formula; space group; case; functional; remark; result; experiment
Mg2ScTiIr2Zn2; P-4m2; -; DFT (PBEsol); -; theoretical E_g 0.0 eV; -
Hf3MoC2N2; R-3m; -; RPA@r2SCAN; -; formation energy from the elements -1.2 eV/atom; -
CS2; P42/mnm; -; evGW0@r2SCAN; -; theoretical E_g^dir 6.418 eV; -
C7H5F2NO; P21; 6 GPa; r2SCAN+D3(BJ); -; "lattice constant a 4.206 Å; lattice parameter b 8.154 Å; c-axis length 7.397 Å; calculated density 2.065 g/cm³; average nearest-neighbour interatomic distance 1.166 Å; shortest F nearest-neighbour distance 1.342 Å"; C7H5F2NO (P21): a = 4.468, b = 8.486, c = 8.881 Å (single crystal, 123 K, single-crystal X-ray diffraction, on the paper's own axes)
Nb3Co2Cu; P4/mmm; -; DFT (PBEsol); -; lowest zone-centre optic mode frequency (negative when imaginary) 91.74 cm-1; -
La3V2O7; I4/mmm; -; CHGNet 0.3.0 (machine-learned potential); not the ground state; "Hill-averaged shear modulus G_H 41.02 GPa; Hill-averaged Young's modulus 112.2 GPa; elastic stiffness coefficient c11 228.7 GPa; elastic stiffness coefficient c12 96.80 GPa; elastic stiffness coefficient c13 100.6 GPa; elastic stiffness coefficient c33 218.2 GPa"; -
SrFeN2; Cmce; biaxial ε_∥ = +0.75%, (100) plane; DFT (PBEsol); -; "electronic DOS in a window of about ±0.4 eV centered on the Fermi energy 0.627 states/eV per atom; strain energy per atom 0.880 meV per atom; ⟨σ_∥⟩ (tension positive) 1.600 GPa"; -
AgCu3Au3; I4mm; -; DFT (PBEsol); -; formation energy from the elements 0.0 eV/atom; -
CO2-III; Cmce; -; mBJ; -; theoretical E_g 9.7 eV; -
BaSrLaTaO6; Cm; +1.5% uniaxial strain along [001]; hybrid DFT (HSE06); -; "theoretical E_g^dir 5.337 eV; strain energy per atom 1.796 meV per atom; uniaxial stress σ (positive in tension) 2.595 GPa"; -
FeTi2Si2; P4/mbm; -; BEEF-vdW; -; magnetic moment 0.2 μB/atom; -
Ta2NbMo3; I4/mmm; biaxial ε_∥ = -1.5%, (001) plane; DFT (PBEsol); -; "electronic DOS in a window of about ±0.4 eV centered on the Fermi energy 0.687 states/eV per atom; strain energy per atom 11.10 meV per atom; ⟨σ_∥⟩ (tension positive) -7.144 GPa"; -